Calculated properties

| Crystal | Space group | Theory | Result | measured |
|---|---|---|---|---|
| ordered Hf0.5Zr0.5Se0.5S2.5 | Pm | HSE06 | calculated least direct gap 1.88 eV; calculated band gap with spin-orbit coupling 1.75 eV | - |
| Sc2OSe2 | C2/m | HSE06 | calculated least direct gap 2.48 eV | - |
| NbV3O8 | Cm | HSE06 | calculated least direct gap 1.71 eV | - |
| Sr6Co3RuO12 | R32 | r2SCAN+U | calculated least direct gap 0.69 eV; calculated band gap with spin-orbit coupling 0.66 eV | - |
| chalcopyrite BeGeP2 | - | HSE06 | calculated least direct gap 1.93 eV; calculated band gap with spin-orbit coupling 1.59 eV | - |
| Cu3VSe2S2 | Cmm2 | HSE06 | calculated least direct gap 2.16 eV; calculated band gap with spin-orbit coupling 1.77 eV | - |
| CuMg2GaS4 | I-42m | HSE06 | calculated least direct gap 3.00 eV; calculated band gap with spin-orbit coupling 2.99 eV | - |
| magnetoplumbite-type calcium hexaaluminate | - | HSE06 | calculated least direct gap 6.39 eV | - |
| silicon triboride (SiB3) | Imma | HSE06 | calculated least direct gap 2.22 eV | band gap = 2.0 eV (diffuse reflectance) |
| Ba4Ge3O10 | Cmce | r2SCANh | calculated least direct gap 5.20 eV; density 6.406 g/cm³; energy above competing phases 82 meV/atom | - |
| 24R-silicon carbide | - | HSE06 | calculated least direct gap 3.80 eV | SiC (3C, F-43m): smallest direct gap = 6.0 eV (298 K) |
| Ba3Sn2O7 | I4/mmm | HSE06 | calculated least direct gap 3.87 eV | - |
| CdInSbTe | R3m | HSE06 | calculated least direct gap 0.82 eV; calculated band gap with spin-orbit coupling 0.55 eV | - |
| Li6MoN4 | P42/nmc | HSE06 | calculated least direct gap 3.90 eV; calculated band gap with spin-orbit coupling 3.86 eV | - |
| Ba2CuMn2F14 | C2/c | r2SCAN+U | calculated least direct gap 1.40 eV | - |
| silica (SiO2) | Cm | HSE06 | calculated least direct gap 7.41 eV | SiO2 (P42/mnm): optical gap = 8.75 eV (single crystal, 290 K, optical absorption threshold) |
| LiCa3OsO6 | R-3c | HSE06 | calculated least direct gap 2.71 eV | - |
| silicon pyrophosphate (SiP2O7) | P21/c | HSE06 | calculated least direct gap 7.58 eV | - |
| CdZn2O3 | Cmc21 | HSE06 | calculated least direct gap 1.87 eV; density 6.10 g/cm³; energy above competing phases 8 meV/atom | - |
| orthorhombic perovskite scandium chromite | - | r2SCAN+U+rVV10 | calculated least direct gap 2.90 eV | - |
| Sr3Cu2Sc2O5S2 | I4/mmm | r2SCANh | calculated least direct gap 3.02 eV; density 4.84 g/cm³; energy above competing phases 34 meV/atom | band gap = 3.11 eV (powder, diffuse reflectance) |
| B-tantala | C2/c | r2SCAN | calculated least direct gap 3.85 eV | Ta2O5 (Amm2): band gap = 4.0 eV (powder, diffuse reflectance) |
| Mg2BN2Br | C2/c | HSE06 | calculated least direct gap 5.09 eV | - |
| cristobalite-type boron arsenate | - | HSE06 | calculated least direct gap 7.30 eV | - |